First-principles data

compound & space group & case & method & remark & result & lab value \\
\hline
Co3Pt2Ni3 & Pm & - & EAM (force field) & - & shear modulus (Hill average) 58.76 GPa; Young's modulus (Hill average) 159.1 GPa & - \\
LaPt3B & P6/mmm & +1.6% biaxial strain in the (0001) plane & r2SCAN meta-GGA & - & volume 17.6 Å³ per atom & - \\
ordered Zr0.25Hf0.75Si2 & Cm & - & DFT (PBEsol) & - & mean distance from the Hf site to its 10 nearest neighbours 2.767 Å & - \\
cubic lead zirconate & Pm-3m & at 4 GPa & DFT (PBE) & - & volume 14.3 Å³ per atom & PbZrO3 (Pbam) at ambient pressure: volume 14.27 Å³/atom (100 K, diffraction) \\
WSeTe & - & sheet, -1.2% biaxial strain in its plane & DFT (PBE) & - & electron affinity 3.41 eV & - \\
PdTe2 & Pa-3 & - & AM05 & doubtful: it includes the strain energy of another functional's geometry & formation energy -0.31 eV per atom & PdTe2 (P-3m1): formation enthalpy -75.75 kJ/mol (298.15 K, solution calorimetry) \\
Ni6SbTe2 & I4mm & -1% biaxial strain in the (110) plane & PET-MAD-S 1.6 (machine-learned potential) & - & energy relative to the unstrained cell 1.349 meV/atom; mean in-plane stress, positive in tension -1.439 GPa & - \\
NaTl3 & Pm-3m & - & DFT (PBEsol) & - & volume 27.0 Å³ per atom & - \\